- SrSiN2 (space group I-42d, No. 122): hybrid DFT (HSE06) theoretical smallest direct gap 4.824 eV; vs observed: SrSiN2 (P21/c): band gap = 4.2 eV (powder, diffuse reflectance)
- Cs2SiCl4Br2 (space group I4/mmm, No. 139): r²SCAN+D3(BJ) theoretical smallest direct gap 3.271 eV
- GaAl4AsSb4 (space group R3m, No. 160), biaxial ε_∥ = +1.5%, (0001) plane: AM05 (remark: doubtful: the gap is so narrow that the bands may be crossed or inverted) theoretical smallest direct gap 0.094 eV
- calcium gold fluoride (CaAuF5) (space group P-1, No. 2), biaxial ε_∥ = -0.5%, (001) plane: hybrid DFT (HSE06) theoretical smallest direct gap 4.646 eV
- LaAt3 (space group Cmcm, No. 63): HSE06+D3(BJ) theoretical smallest direct gap 2.194 eV, hole mass (harmonic mean over directions) 0.391 m_e, shear modulus (Hill average) 14.36 GPa, Young's modulus (Hill average) 36.02 GPa, Poisson's ratio (Hill average) 0.254
- anticotunnite lithium sulphide: hybrid DFT (HSE06) theoretical smallest direct gap 5.177 eV
- ordered ZnS0.5Se0.5 (space group P-4m2, No. 115): TM theoretical smallest direct gap 1.847 eV
- barium zirconium titanium oxide (Ba2ZrTiO6) (space group C2/m, No. 12), lattice fixed to that of Sr2ZrTiO6: DFT-PBEsol theoretical smallest direct gap 2.471 eV